First-principles data

Calculations on ScGe (Pnma) with DFT-LDA yield a near-Fermi-level density of states (DOS, window half-width ≈ 0.2 eV) of 0.489 states/eV per atom.
With r²SCAN, we obtain for Al$_{2}$PdHf (P4/mmm) (in the HfPdGa$_{2}$ lattice) (remark: without LO-TO splitting) a highest phonon wavenumber at q = 0 (without LO–TO splitting) of 333 cm⁻¹.
Calculations on β-TeO$_{3}$ (at 2 GPa) with HSE06+BSE yield a 589 nm refractive index with excitonic contributions included of 2.233.
With MACE-MPA-0 (machine-learned potential), we obtain for Mg3Hg4S5Se2 (R3m) a B$_{0}$ of 48 GPa.
With GGA-PBEsol, we obtain for Mg$_{2}$Na$_{2}$SbP (P4/nmm) (superlattice with a 2 + 2 repeat) a volume per atom of 24.0 Å³ per atom.
Calculations on SnMgO$_{3}$ (Pnma) with r²SCAN0+SOC yield a theoretical electronic band gap of 5.48 eV. In the lab, SnMgO3 (phase not stated) shows an optical gap of 3.38 eV (film, direct allowed, spray-deposited from 1:1 Mg:Sn solution, annealed at 500 C, Tauc plot).
Calculations on Zr2CuAs4 (P-4m2) (+1.5% biaxial strain in the (001) plane) with HSE yield a theoretical electronic band gap of 0.00 eV.
Calculations on SnLa$_{3}$ (Pm$\bar{3}$m) with r²SCAN (remark: doubtful) yield a mean Fermi velocity ⟨v$_{F}$⟩ of 3.411 10⁵ m/s.
With PBEsol+U, we obtain for Zn$_{5}$HgSe$_{2}$Te$_{4}$ (P3m1) a theoretical electronic band gap of 0.30 eV.
With r²SCAN, we obtain for SiC (Imm2) (-1.5% biaxial strain in the (001) plane) a unit-cell edge length a of 3.022 Å, a cell length b of 5.551 Å, a c of 5.260 Å, a crystallographic density D$_{x}$ of 3.018 g cm⁻³, a mean nearest-neighbour (NN) spacing of 1.736 Å and a d$_{min}$(Si–first shell) of 1.859 Å. In experiments on unstrained SiC (phase not stated), the density is 3.2 g/cm³ (fibre).
With HISS, we obtain for Ca2NiRh (Immm) a near-Fermi-level density of states (DOS, window half-width ≈ 0.4 eV) of 0.282 states/eV per atom.
Calculations on NbGe2 (I4/mmm) (on the lattice of VGe2) with DFT-LDA yield a near-Fermi-level density of states (DOS, window half-width ≈ 0.2 eV) of 0.289 states/eV per atom and a mean Fermi velocity ⟨v$_{F}$⟩ of 7.174 10⁵ m/s.
With HSEsol, we obtain for Zr$_{2}$Hf$_{2}$O (P$\bar{3}$m1) a volume per atom of 18.3 Å³ per atom.
With GAM, we obtain for Pb$_{4}$SrS$_{5}$ (Immm) a formation enthalpy of -0.73 eV/atom.
With r²SCAN, we obtain for AgRb$_{3}$Te (P6$_{3}$/m) a volume per atom of 44.0 Å³ per atom.
With r²SCAN, we obtain for Ti2NbGeSi5 (C2) a crystallographic density D$_{x}$ of 5.123 g cm⁻³, a mean nearest-neighbour (NN) spacing of 2.560 Å, a unit-cell edge length a of 4.778 Å, a cell length b of 8.257 Å, a c of 6.601 Å and an interaxial angle β in the conventional cell of 90.00 °.
Calculations on ZrAg$_{2}$Cl$_{6}$ (R$\bar{3}$) (under biaxial strain of -2% in the (0001) plane) with HSE06+D3(BJ) yield a theoretical minimum direct band gap of 4.164 eV, a strain energy per atom of 2.685 meV/atom and a mean in-plane stress (negative in compression) of -0.894 GPa.
With r²SCAN, we obtain for Y2CuTe (R3m) a volume per atom of 26.8 Å³ per atom.
With GGA-PBEsol, we obtain for zinc-blende ZnO a volume per atom of 11.8 Å³ per atom. When ZnO (P63mc) is measured, the volume is 11.90 Å³/atom (293 K, diffraction).
Calculations on YAgSe2 (P2/m) with TASK yield a theoretical electronic band gap of 2.58 eV.
Calculations on AgKPo (P4/nmm) with PBEsol+D3(BJ)-ATM+SOC yield a volume per atom of 29.5 Å³ per atom.
With HSE, we obtain for Ti$_{2}$ZrS$_{2}$Se$_{4}$ (C2) a theoretical minimum direct band gap of 1.151 eV and a m$_{h}$* (harmonic average over directions) of 0.283 m₀.
With GGA-PBEsol, we obtain for Sr2AgSn3 (Cm) a theoretical electronic band gap of 0.00 eV.
Calculations on Cu$_{2}$Ba$_{3}$O$_{5}$ (Immm) with PBEsol+D3(BJ) yield a near-Fermi-level density of states (DOS, window half-width ≈ 0.2 eV) of 0.222 states/eV per atom.